Formula & Space group & System & observed & Method & Remark & Result \\
\hline
LaRuCoAs2 & I-4m2 & - & - & DFT-r2SCAN & - & cell volume per atom 18 Å3/atom \\
AgInMnTe$_3$ & P1 & - & - & r2SCAN+rVV10 & - & total magnetic moment per atom 0.0 μ_B/atom \\
GaNb$_2$Ti & P4$_2$/mmc & in the unit cell of TiNb$_2$Sn & - & optB88-vdW & - & mean density of states in a window of roughly ±0.2 eV centred on E$_F$ 1.517 states/eV per atom \\
Ge$_2$MgSiY & P3m1 & in the unit cell of MgYGaGe$_2$ & - & r2SCAN+SOC & - & mean density of states in a window of roughly ±0.2 eV centred on E$_F$ 0.438 states/eV per atom \\
ZnCdGa4O8 & F-43m & - & - & DFT-PBEsol & - & mean electronic dielectric constant ε$_∞$ 4.389; mean κ$_{lat}$ (T = 300 K) 10.48 W/m·K; κ$_l$,avg (300 K, no isotope scattering) 10.59 W/m·K; long-wavelength index of refraction (isotropic average) 2.095; extraordinary minus ordinary refractive index 0.000 \\
Ge$_2$NiSnSr & I4mm & - & - & BEEF-vdW & - & E$_{form}$ -0.4 eV per atom \\
lithium bismuthide & P6$_3$/mmc & - & Li3Bi (Fm-3m): band gap 0.7 eV (thermal gap) & DFT-HSE06 & - & theoretical electronic band gap 0.8 eV \\
Al$_3$Co$_2$Ni & P4/mmm & in the unit cell of Co$_2$PtAl$_3$ & - & TPSS & - & mean density of states in a window of roughly ±0.2 eV centred on E$_F$ 0.376 states/eV per atom \\
InGaSb2O8 & P-1 & - & - & HSE12s & - & harmonic mean of the directional hole effective masses 1.399 m_0; G$_{VRH}$ 108.5 GPa; Young's modulus E in the Hill approximation 278.6 GPa; ω$_{max}$(Γ) of the simulation cell 837.6 1/cm; mixing energy relative to GaSbO$_4$ and InSbO$_4$ in the P21/c structure 15.44 meV per atom; ν$_{VRH}$ 0.284 \\
Pd3Se2 & R32 & - & - & DFT-PBEsol & - & bulk modulus B 108 GPa \\
Au$_4$Ti & I4/mmm & - & - & DFT-HSE06 & doubtful: it relaxed to a cell whose proportions differ from the given one's by over 8%; without LO-TO splitting & maximum zone-center phonon frequency (no LO-TO splitting) 232 1/cm \\
HfZr3N4 & Pmmm & - & - & rSCAN & - & mean density of states in a window of roughly ±0.2 eV centred on E$_F$ 0.310 states/eV per atom \\
GaO$_2$SeY & P4mm & - & - & DFT (LDA) & - & E$_{form}$ -2.5 eV per atom \\
Ag$_2$AlLaMg & I-4m2 & - & - & DFT-HSE06 & - & mean density of states in a window of roughly ±0.2 eV centred on E$_F$ 0.610 states/eV per atom \\
ordered BCl$_{1.5}$I$_{1.5}$ & Pm & under 3 GPa pressure & - & HSE06+D3 & - & lowest zone-centre optic mode frequency (negative when imaginary) 34.78 1/cm \\
wurtzite-derived Mg$_2$N$_3$Sb & Cmc2$_1$ & - & - & DFT-PBEsol & doubtful: two programs disagree under PBEsol & E$_{form}$ -0.4 eV per atom \\
lead metastannate & C2/m & - & PbSnO3 (Fd-3m): volume 15.39 Å³/atom (diffraction) & r2SCAN+rVV10 & - & cell volume per atom 15 Å3/atom \\
CGe$_5$Sn$_2$ & R3m & - & - & PET-MAD-S 1.6 (machine-learned potential) & without LO-TO splitting & maximum zone-center phonon frequency (no LO-TO splitting) 503 1/cm \\
AsBi$_3$In$_4$ & Pmm2 & - & - & DFT-r2SCAN & - & cell volume per atom 36 Å3/atom \\
AgCd$_2$Sc & Fm-3m & biaxially strained by +1.6% in the (111) plane, cell otherwise fixed & - & DFT-r2SCAN & - & lowest zone-centre optic mode frequency (negative when imaginary) 91.73 1/cm \\
CoNb$_2$Ni$_3$ & R-3m & - & - & DFT-PBEsol & - & lowest zone-centre optic mode frequency (negative when imaginary) -38.59 1/cm \\
ordered Li$_3$As$_{0.5}$P$_{0.5}$ & P-3m1 & SL with (m, n) = (2, 2) & - & DFT-PBEsol & - & E$_{form}$ -0.7 eV per atom \\
BrC$_2$CsN$_2$ & R-3m & - & - & DFT-r2SCAN & - & lowest zone-centre optic mode frequency (negative when imaginary) -148.9 1/cm \\
CN$_5$Zr$_6$ & P4/mmm & - & - & DFT-PBEsol & - & bulk modulus B 264 GPa \\
LiSSbSe & Pm & - & - & r2SCANh+SOC & - & cell volume per atom 24 Å3/atom \\
AgCu$_2$SbTe$_4$ & C2/m & - & - & DFT-PBEsol & doubtful: the cell and its end members may not have kept one structure & mixing energy relative to Ag$_3$SbTe$_4$ and Cu$_3$SbTe$_4$ in the C2/m structure 17.25 meV per atom \\
La2Cu2GeSi & P4mm & on the lattice of La2Ru2GeSi & - & optB88-vdW & - & theoretical electronic band gap 0.0 eV \\
AuGaMg$_6$ & I4/mmm & - & - & HSEsol & - & theoretical electronic band gap 0.0 eV \\
hafnium silicate & I4$_1$/a & in the unit cell of HfGeO$_4$ & - & TASK & - & theoretical lowest direct bandgap 6.065 eV \\
Sc2GaN3 & P3m1 & - & - & DFT-HSE06 & - & theoretical lowest direct bandgap 3.516 eV \\
Al$_4$AsN$_2$P & R3m & - & - & r2SCAN+SOC & - & cell volume per atom 15 Å3/atom \\
Cl$_6$PdS$_2$ & P-1 & under 2 GPa pressure & - & rVV10 & doubtful: it relaxed to a cell whose proportions differ from the given one's by over 8% & cell volume per atom 23 Å3/atom \\